At the r2SCAN level, tetragonal BaPdTe2 (I-4m2) shows a bulk modulus K of 51 GPa. According to r2SCAN, monoclinic Ag2Sb2Se3S3 (Cm) has a V/N of 23.7 Å^3/atom. In the lab, unstrained HgF2 (Fm-3m) shows a volume of 14.17 Å³/atom (diffraction). At the PBEsol level, orthorhombic mercuric fluoride (Pnma) (+1% uniaxial strain along [100]) shows a V/N of 13.0 Å^3/atom. At the PET-OMat-S (machine-learned potential) level, triclinic BeZnPb2P2As2 (P1) shows a polycrystalline shear modulus in the Voigt-Reuss-Hill approximation of 31.13 GPa, an E_VRH of 78.65 GPa, a Voigt-Reuss-Hill Poisson ratio ν_VRH of 0.263, a longitudinal wave velocity of the polycrystalline aggregate of 4.016 km/s, a transverse acoustic velocity v_T in polycrystalline form of 2.276 km/s and a Debye temperature Θ_D from the average sound velocity of 260.5 K. Measurements on As2Se3 (C2/m) find a volume of 23.13 Å³/atom (diffraction). According to rev-vdW-DF2, monoclinic arsenic triselenide (C2/m) has a V/N of 23.8 Å^3/atom. According to HSE06, hexagonal ordered NbAs0.4P0.6 (P-6m2) has a density of states within about 0.2 eV of the Fermi energy of 0.138 states/eV per atom. According to PBEsol, Sb6GaP3As4 (R3m) (on the lattice of In6GaP3As4) has a density of states within about 0.4 eV of the Fermi energy of 0.450 states/eV per atom. At the r2SCAN+D3(BJ) level, rhombohedral ordered In0.75Ga0.25Se (R3m) (+1.6% uniaxial strain along [11-20]) shows a calculated bandgap of 0.67 eV.